DFT results

Task: estimate the PET-OMat-S (machine-learned potential) result for Co<sub>4</sub>P<sub>4</sub>SSe<sub>3</sub> (space group No. 146).
Answer: elastic stiffness coefficient c<sub>44</sub> 123.1 GPa, isotropic Poisson ratio (VRH) 0.198, aggregate compressional wave velocity V<sub>P</sub> 6.753 km/s, shear sound speed (polycrystalline) 4.144 km/s and Θ<sub>D</sub> (elastic) 561.7 K

Q: What does LDA give for InScTe<sub>3</sub> (space group No. 36)?
A: The directionally averaged hole effective mass (harmonic mean) is 0.395 mₑ.

Q: What does HSE give for AuCu<sub>2</sub>In<sub>8</sub>Ni (space group No. 139) (remark: without LO-TO splitting)?
A: The ω<sub>max</sub>(Γ) is 184 cm-1.

Task: estimate the GGA-PBEsol result for Ag<sub>3</sub>Cu<sub>4</sub>Sn<sub>3</sub> (space group No. 156).
Answer: atomic volume 18.3 Å³ per atom

Q: What does GGA-PBEsol give for D019 Fe<sub>3</sub>Ge (↑↑↓↓) (remark: doubtful)?
A: The average DOS within approximately ±0.4 eV of the Fermi level is 1.107 states/eV per atom.

Task: estimate the r²SCAN result for Ir<sub>7</sub>Sn (space group No. 225).
Answer: incompressibility 331 GPa

Task: estimate the GGA-PBEsol result for SiTe<sub>2</sub> (space group No. 140).
Answer: computed E<sub>gap</sub> 0.00 eV

Task: estimate the GGA-PBEsol result for Hg<sub>3</sub>MgSTe<sub>3</sub> (space group No. 160).
Answer: ΔE<sub>f</sub> -0.28 eV per atom

Q: What does HSE give for Mg<sub>5</sub>PbSSe<sub>5</sub> (space group No. 146)?
A: The computed E<sub>gap</sub> is 2.29 eV.

Task: estimate the r²SCAN result for CaFeP<sub>2</sub>Rh (space group No. 22) (ordered F222 structure).
Answer: ΔE<sub>f</sub> -0.89 eV per atom

Task: estimate the HSE result for Ti3ZrBi2P2 (space group P-6m2).
Answer: computed E<sub>gap</sub> 0.00 eV

Q: What does PET-OMat-S (machine-learned potential) give for InPu<sub>2</sub>Rh<sub>2</sub> (space group No. 127)?
A: The ΔE<sub>f</sub> is -0.56 eV per atom.

Q: What does DD-r2SCANH give for BrCa<sub>4</sub>HN<sub>2</sub> (space group No. 166)?
A: The computed direct gap E<sub>g</sub>,dir is 3.797 eV.

Task: estimate the GGA-PBEsol result for Al<sub>3</sub>Zr<sub>2</sub> (space group No. 43) (-3% biaxial strain parallel to (001), zero out-of-plane strain).
Answer: reflectance (589 nm) 52.27 %, RI at 589 nm 3.653, extinction coefficient κ (λ = 589 nm) 2.994, RI at 193 nm 1.619 and extinction coefficient κ (λ = 193 nm) 2.799

Q: What does vdW-DF2 give for C<sub>6</sub>H<sub>6</sub>N<sub>2</sub>OS<sub>2</sub> (space group No. 4) (0.5 GPa)?
A: The atomic volume is 11.5 Å³ per atom.
Measurements on C6H6N2OS2 (P21) at ambient pressure find a volume of 11.79 Å³/atom (203 K, diffraction).

Q: What does r²SCAN give for WMoO4 (space group Amm2)?
A: The computed E<sub>gap</sub> is 0.85 eV.

Q: What does LDA give for CrMo<sub>2</sub>NPt (space group No. 123)?
A: The ΔE<sub>f</sub> is -0.47 eV per atom.

Q: What does DD-RSH-CAM give for C<sub>7</sub>H<sub>3</sub>ClN<sub>2</sub>O<sub>2</sub> (space group No. 2)?
A: The computed direct gap E<sub>g</sub>,dir is 5.837 eV.

Task: estimate the r²SCAN result for Cd<sub>3</sub>MgS<sub>2</sub>Se<sub>2</sub> (space group No. 65) ([010] axis strained uniaxially by +1%) (remark: doubtful: the gap is so narrow that the bands may be crossed or inverted).
Answer: computed direct gap E<sub>g</sub>,dir 0.114 eV

Q: What does r²SCAN give for Ag2TaNbO6 (space group R3)?
A: The volumetric mass density is 7.981 g/cc, the average nearest-neighbor distance is 2.023 Å, the lattice parameter along the a axis is 5.528 Å, the length of lattice vector c is 13.81 Å and the average nearest-neighbor distance at the 6-coordinate Ag site is 2.587 Å.

Q: What does r²SCAN give for Ag<sub>2</sub>InLa<sub>4</sub>Rh (space group No. 166)?
A: The ΔE<sub>f</sub> is -0.52 eV per atom.

Q: What does HSE give for L12 Pt<sub>3</sub>Ti (space group No. 221) ([110] axis strained uniaxially by -3%) (remark: doubtful)?
A: The average DOS within approximately ±0.2 eV of the Fermi level is 0.228 states/eV per atom.

Q: What does r²SCAN give for IrNiPtSi<sub>3</sub> (space group No. 6)?
A: The average DOS within approximately ±0.4 eV of the Fermi level is 0.192 states/eV per atom.

Q: What does LDA give for tetragonal WO3 (space group P4/ncc) (+1.5% uniaxial strain along [001]) (remark: doubtful)?
A: The effective mass of electrons is 0.26 mₑ.
In the lab, unstrained WO3 (P21/c) shows an electron mass of 0.9 m_e (298 K, approximate value).

Q: What does MS-B86bl give for CuInSb (space group No. 107)?
A: The average DOS within approximately ±0.2 eV of the Fermi level is 0.417 states/eV per atom.

Q: What does r²SCAN give for AlNZr<sub>3</sub> (space group No. 63) ([010] axis strained uniaxially by +2%)?
A: The lattice parameter along the a axis is 3.356 Å, the lattice parameter b is 11.78 Å, the length of lattice vector c is 8.939 Å, the volumetric mass density is 5.915 g/cc, the average nearest-neighbor distance is 2.400 Å and the distance from nitrogen to the closest atom in its first coordination shell is 2.270 Å.
In experiments on AlNZr3 (Cmcm), a = 3.369, b = 11.498, c = 8.982 Å (single crystal, single-crystal X-ray diffraction, on the paper's own axes).

Task: estimate the r2SCAN+rVV10 result for GeSi4C7 (space group Amm2).
Answer: ΔE<sub>f</sub> 0.98 eV per atom

Task: estimate the GGA-PBEsol result for HgLi<sub>2</sub>SSe<sub>3</sub>Si (space group No. 1) (ordered P1 structure with 67% unlike-atom pairs).
Answer: atomic volume 23.3 Å³ per atom

Task: estimate the HSE06+D3 result for C<sub>7</sub>H<sub>8</sub>O<sub>2</sub>Se (space group No. 2).
Answer: volumetric mass density 1.835 g/cc, average nearest-neighbor distance 1.189 Å, lattice parameter along the a axis 7.790 Å, lattice parameter b 7.700 Å, length of lattice vector c 7.952 Å and average nearest-neighbor distance at the 2-coordinate Se site 1.853 Å

Q: What does rigid-ion Morse (force field) give for Mg<sub>2</sub>O<sub>6</sub>SnZr (space group No. 146)?
A: The atomic volume is 11.5 Å³ per atom.

Task: estimate the HSE result for Sb<sub>2</sub>Sc<sub>4</sub>SeSn (space group No. 121).
Answer: computed direct gap E<sub>g</sub>,dir 1.124 eV

Task: estimate the HSE result for Cd<sub>2</sub>Pb<sub>3</sub>S<sub>3</sub>Te<sub>2</sub> (space group No. 160) ([1-100] axis strained uniaxially by +1.5%).
Answer: computed E<sub>gap</sub> 1.12 eV